First-principles data

compound & space group & system & observed & functional & remark & result \\
\hline
rhombohedral MgO$_6$Si$_2$Zn & R3, #146 & - & - & rigid-ion Morse (force field) & without LO-TO splitting & ω$_{max}$(Γ) 920 cm-1 \\
trigonal HgMg$_2$STe$_2$ & P3m1, #156 & - & - & PET-OMat-S (machine-learned potential) & - & Voigt–Reuss–Hill shear modulus 14.36 GPa; aggregate Young's modulus Y (VRH) 38.31 GPa; elastic modulus C$_{11}$ 60.55 GPa; elastic modulus C$_{12}$ 28.64 GPa; elastic modulus C$_{13}$ 25.55 GPa; elastic modulus C$_{33}$ 65.98 GPa \\
Ru4Ir3 & R-3m & - & - & DFT (PBEsol) & - & electronic density of states near the Fermi level (within about 0.2 eV) 0.914 states/eV per atom \\
orthorhombic Hf1 Nb1 O4 & Pmn21 & - & - & DFT (PBEsol) & - & electronic density of states near the Fermi level (within about 0.4 eV) 0.386 states/eV per atom \\
orthorhombic Co$_5$Ge$_2$Pb$_2$Pd$_3$ & Pmm2, #25 & under 4.5 GPa & - & AM05 & - & electronic density of states near the Fermi level (within about 0.4 eV) 1.030 states/eV per atom; spin polarisation near the Fermi level -29.48 %; maximum site-projected spin moment 1.044 μ_B \\
monoclinic GeS$_6$SiSn & Cc, #9 & - & - & HSE06@PBE & - & computed E$_{gap}$ 2.79 eV \\
cubic Ca$_3$Cl$_3$P & Pm-3m, #221 & - & - & PET-OMat-S+D3(BJ) (machine-learned potential) & - & formation energy per atom -2.23 eV atom⁻¹ \\
tetragonal NiO & P4/nmm, #129 & - & - & r2SCAN+rVV10 & - & electronic density of states near the Fermi level (within about 0.4 eV) 0.655 states/eV per atom \\
monoclinic GeHfO$_{14}$Sc$_4$Si$_2$ & Cm, #8 & cell parameters taken from In$_4$HfGeSi$_2$O$_{14}$ & - & DFT (r2SCAN) & - & effective mass of electrons 2.23 mₑ \\
Pb2BiVO6 & P4/mmm & at 3 GPa & - & rev-vdW-DF2 & not the ground state & spin polarisation near the Fermi level 63.81 %; maximum site-projected spin moment 0.954 μ_B \\
hexagonal B$_4$NbZr & P6/mmm, #191 & - & - & DFT (PBEsol) & - & bulk modulus 275 GPa \\
monoclinic ordered Ge$_{0.5}$Si$_{2.5}$N$_4$ & Pm, #6 & - & - & GFN1-xTB (tight binding) & - & computed E$_g$^dir 4.119 eV \\
hexagonal ordered GaSe$_{0.5}$S$_{0.5}$ & P-6m2, #187 & ordered P-6m2 structure with 0% unlike-atom pairs & - & PET-OMat-S+D3(BJ) (machine-learned potential) & - & total energy with respect to the P-6m2 configuration with 33% unlike-atom pairs -0.268 meV atom⁻¹ \\
tetragonal BO$_4$Sb & I4$_1$/amd, #141 & - & - & SevenNet-0 (machine-learned potential) & - & minimum optical phonon frequency ω$_{min}$ at the Γ point (imaginary modes negative) 166.1 cm-1 \\
ScHf2TaO8 & I-4 & +3% biaxial strain in the (001) plane & - & DFT (PBEsol) & without LO-TO splitting & ω$_{max}$(Γ) 769 cm-1 \\
orthorhombic CuO$_4$V & Imma, #74 & +1% uniaxial deformation along [001] & - & DFT (r2SCAN) & - & strain energy 0.033 meV atom⁻¹; uniaxial normal stress (compression negative) 0.621 GPa \\
NiAs-type CoS & P6$_3$/mmc, #194 & - & volume 12.66 Å³/atom (diffraction) & revTPSS & - & V/N 12.1 A^3/atom \\
YFe4Si2 & Pmn21 & - & - & DFT (PBE) & - & computed band gap on the k-point mesh, which may exceed the true gap (0 if below 0.1 eV) 0.00 eV \\
tetragonal Ga$_2$InN$_3$ & I-4m2, #119 & +2% (001) biaxial strain, out-of-plane dimension fixed & - & DFT (PBEsol) & - & strain energy 10.74 meV atom⁻¹; average in-plane normal stress (+ tensile, − compressive) 6.666 GPa \\
tetragonal Ir$_2$RuSi$_6$ & I4/mmm, #139 & - & - & PET-OMat-S (machine-learned potential) & without LO-TO splitting & ω$_{max}$(Γ) 353 cm-1 \\
tetragonal MnO$_2$ & P4$_2$nm, #102 & ε$_{biax}$ = -2% in the (001) plane & - & DFT (PBE) & - & effective mass of electrons 1.18 mₑ \\
trigonal Co$_9$Ta$_2$Ti & P-3m1, #164 & +2.4% uniaxial deformation along [0001] & - & DFT (PBE) & - & electronic density of states near the Fermi level (within about 0.4 eV) 1.231 states/eV per atom; strain energy 8.227 meV atom⁻¹; uniaxial normal stress (compression negative) 9.265 GPa \\
SnCO4 & C2 & - & - & DFT (PBE) & - & mass density 3.084 g/cm^3; mean NN distance 1.560 Å; lattice constant a 10.67 Å; unit cell dimension b 6.146 Å; unit cell dimension c 6.394 Å; β (conventional cell) 90.85 degrees \\
wurtzite CdTe & P6$_3$mc, #186 & - & CdTe (F-43m): highest zone-centre phonon 141 cm⁻¹ (Raman scattering) & PBE+D3(BJ) & without LO-TO splitting & ω$_{max}$(Γ) 146 cm-1 \\